Simulation summary

Calculations on Pb at the Ga position (Pb_Ga) (site 4 of 4) in Ga4SeS3 [P-6m2, No. 187] (site fraction 1/24) with HSE06+D3(BJ) (remark: doubtful) yield a computed maximum bandgap in the neighbourhood of the Fermi energy of 0.419 eV.
Calculations on Mg2BaAs2O8 [R-3, No. 148] with rev-vdW-DF2 yield a computed maximum bandgap in the neighbourhood of the Fermi energy of 3.849 eV and a computed E_LUMO − E_HOMO of 3.849 eV.
Calculations on Ru substituting for Y in rock-salt YN [Fm-3m] (12.5% Ru) with GGA-PBEsol yield a computed maximum bandgap in the neighbourhood of the Fermi energy of 0.574 eV and a computed E_LUMO − E_HOMO of 0.000 eV. In experiments on undoped YN (Fm-3m), the band gap is 1.5 eV.
With mTASK, we obtain for S substituting for O (next to 1 Se and 2 V) in H2VSeO5 [P-1] (1 in 20) (remark: doubtful) a computed maximum bandgap in the neighbourhood of the Fermi energy of 1.810 eV.
Calculations on Mg at the Ge position (Mg_Ge) in cristobalite-like GeSe2 [I-42d, No. 122] (doped with 25% magnesium) with r2SCANh yield a computed maximum bandgap in the neighbourhood of the Fermi energy of 1.600 eV and a computed E_LUMO − E_HOMO of 1.600 eV. In experiments on undoped GeSe2 (amorphous), the optical gap is 2.2 eV (optical absorption).
Calculations on a neutral Te vacancy (V_Te) in RbCs3Te2 [P-4m2, No. 115] (24-atom supercell) with HSE yield a computed maximum bandgap in the neighbourhood of the Fermi energy of 1.591 eV and a computed E_LUMO − E_HOMO of 0.897 eV.
With r2SCAN+D3(BJ)-ATM, we obtain for a neutral H vacancy in RbGaPH [P3m1] (36-atom cell) a computed maximum bandgap in the neighbourhood of the Fermi energy of 0.554 eV and a computed E_LUMO − E_HOMO of 0.225 eV.
With HSE, we obtain for Mo at the Cr position (Mo_Cr) in AuCrSe4 [P2/m, No. 10] (site fraction 1/4) a computed maximum bandgap in the neighbourhood of the Fermi energy of 0.544 eV, a computed E_LUMO − E_HOMO of 0.544 eV, a total spin moment per cell of 0.000 Bohr magnetons and a largest atomic spin magnetic moment of 3.136 Bohr magnetons.
With DSH, we obtain for the neutral Rh self-interstitial (Rh_i) in RhKRb2Cl6 [P-3m1, No. 164] (30-atom supercell) (remark: doubtful) a computed maximum bandgap in the neighbourhood of the Fermi energy of 1.697 eV and a computed E_LUMO − E_HOMO of 1.353 eV.
Calculations on N at the Se position (N_Se) (3-fold site) in Mo3Se4 [R-3, No. 148] (site fraction 1/16) with HSE yield a computed maximum bandgap in the neighbourhood of the Fermi energy of 0.919 eV and a computed E_LUMO − E_HOMO of 0.000 eV. Measurements on undoped Mo3Se4 (Chevrel phase, R-3) find a band gap of 0 eV (a metal, no gap).
Calculations on Pt at the Zr position (Pt_Zr) in scheelite ZrGeO4 (site fraction 1/4) with CAM-B3LYP yield a computed maximum bandgap in the neighbourhood of the Fermi energy of 6.856 eV and a computed E_LUMO − E_HOMO of 6.856 eV.
With HSE, we obtain for Zn at the Cd position (Zn_Cd) in a sheet of CdI2 (site fraction 1/16) a computed maximum bandgap in the neighbourhood of the Fermi energy of 3.460 eV and a computed E_LUMO − E_HOMO of 3.460 eV.
With GGA-PBEsol, we obtain for ilmenite-type ZnGeO3 [R-3, No. 148] a computed maximum bandgap in the neighbourhood of the Fermi energy of 2.367 eV and a computed E_LUMO − E_HOMO of 2.367 eV.
With RS-DDH, we obtain for P substituting for S in Na2HSI [P21/m] (1 in 8) (remark: doubtful) a computed maximum bandgap in the neighbourhood of the Fermi energy of 2.799 eV.
With PBE0, we obtain for Ge at the Si position (Ge_Si) in Rb2SiS3 [C2/m, No. 12] (site fraction 1/6) a computed maximum bandgap in the neighbourhood of the Fermi energy of 4.466 eV and a computed E_LUMO − E_HOMO of 4.466 eV.
Calculations on a neutral Cd vacancy (site 1 of 3) in Cd5S3Se2 [C2] (30-atom cell) with RS-DDH yield a computed maximum bandgap in the neighbourhood of the Fermi energy of 2.028 eV and a computed E_LUMO − E_HOMO of 2.028 eV.
Calculations on RuCa2H6 [Fm-3m, No. 225] with HSE yield a computed maximum bandgap in the neighbourhood of the Fermi energy of 3.904 eV and a computed E_LUMO − E_HOMO of 3.904 eV.
With DD-r2SCANH, we obtain for P at the Se position (P_Se) (site 2 of 6) in AlIn3Se6 [Cm, No. 8] (site fraction 1/18) a computed maximum bandgap in the neighbourhood of the Fermi energy of 1.075 eV, a computed E_LUMO − E_HOMO of 1.075 eV, a total spin moment per cell of 1 Bohr magnetons and a largest atomic spin magnetic moment of 0.363 Bohr magnetons.
Calculations on Cd at the Al position (Cd_Al) (site 2 of 5) in Al5Ga3PAs7 [Pm, No. 6] (doped with 20% cadmium) with HSE yield a computed maximum bandgap in the neighbourhood of the Fermi energy of 1.788 eV and a computed E_LUMO − E_HOMO of 0.000 eV.
With HSE, we obtain for H at the O position (H_O) (next to 1 Ti) in Ruddlesden-Popper TiSr2O4 (site fraction 1/20) a computed maximum bandgap in the neighbourhood of the Fermi energy of 3.345 eV and a computed E_LUMO − E_HOMO of 0.000 eV. In experiments on undoped TiSr2O4 (Ruddlesden-Popper n=1 layered perovskite, tetragonal, I4/mmm), the band gap is 3.33 eV (powder, UV-Vis diffuse reflectance).
Calculations on α-GaAgO2 with vdW-DF-cx yield a computed maximum bandgap in the neighbourhood of the Fermi energy of 0.670 eV and a computed E_LUMO − E_HOMO of 0.670 eV. Measurements on GaAgO2 (R-3m) find a band gap of 2.5 eV (3-layer polytype, powder, diffuse reflectance).
Calculations on Ca3Na6Ge3SeBr17 [P1, No. 1] with GGA-PBEsol yield a computed maximum bandgap in the neighbourhood of the Fermi energy of 2.711 eV and a computed E_LUMO − E_HOMO of 0.195 eV.
Calculations on a neutral Zn vacancy (V_Zn) in ZnCa3O4 [Cmmm, No. 65] (32-atom supercell) with GGA-PBEsol (remark: doubtful: the moment doesn't fit the electron count, so bands are partly filled on this k-mesh) yield a computed maximum bandgap in the neighbourhood of the Fermi energy of 3.109 eV and a computed E_LUMO − E_HOMO of 0.000 eV.
Calculations on Ga at the Si position (Ga_Si) in Ba2SiSe4 [Ama2, No. 40] (site fraction 1/4) with HSE yield a computed maximum bandgap in the neighbourhood of the Fermi energy of 3.438 eV and a computed E_LUMO − E_HOMO of 0.000 eV.
With GGA-PBEsol, we obtain for K substituting for Hg (site 2 of 2) in Hg2Mo2O7 [P-1] (1 in 8) a computed maximum bandgap in the neighbourhood of the Fermi energy of 1.235 eV and a computed E_LUMO − E_HOMO of 0.126 eV.
With HSE, we obtain for MnS2O6F2 [P-3, No. 147] a computed maximum bandgap in the neighbourhood of the Fermi energy of 6.135 eV, a computed E_LUMO − E_HOMO of 6.135 eV and a largest atomic spin magnetic moment of 4.473 Bohr magnetons.
Calculations on neutral Kr at an interstitial site (Kr_i) in HgScCsF6 [P312, No. 149] (27-atom supercell) with DD-r2SCANH yield a computed maximum bandgap in the neighbourhood of the Fermi energy of 8.859 eV and a computed E_LUMO − E_HOMO of 8.859 eV.
Calculations on GeCu2O4 [Fddd, No. 70] with HSE (remark: not the ground state) yield a computed maximum bandgap in the neighbourhood of the Fermi energy of 3.010 eV, a computed E_LUMO − E_HOMO of 3.010 eV and a largest atomic spin magnetic moment of 0.739 Bohr magnetons. Experiment gives GeCu2O4 (I41/amd) an ordered moment of 0.89 μB (for Cu, 2 K, neutron powder diffraction).
With r²SCAN, we obtain for AlGaIn2S6 [C2/c, No. 15] a computed maximum bandgap in the neighbourhood of the Fermi energy of 1.742 eV and a computed E_LUMO − E_HOMO of 1.742 eV.
With r²SCAN, we obtain for a neutral As vacancy (V_As) (site 1 of 2) in B4PAs2Sb [Pmm2, No. 25] (32-atom supercell) a computed maximum bandgap in the neighbourhood of the Fermi energy of 0.507 eV and a computed E_LUMO − E_HOMO of 0.000 eV.
With DD-RSH-CAM, we obtain for P at the S position (P_S) (next to 1 Ca and 5 Sr) in CaSr3S4 [Cmmm, No. 65] (site fraction 1/16) a computed maximum bandgap in the neighbourhood of the Fermi energy of 2.346 eV, a computed E_LUMO − E_HOMO of 0.000 eV, a total spin moment per cell of 1 Bohr magnetons and a largest atomic spin magnetic moment of 0.662 Bohr magnetons.
Calculations on a neutral Ga vacancy (V_Ga) (site 2 of 2) in AlGa6InN8 [P-4m2, No. 115] (32-atom supercell) with DD-RSH-CAM (remark: doubtful) yield a computed maximum bandgap in the neighbourhood of the Fermi energy of 1.413 eV.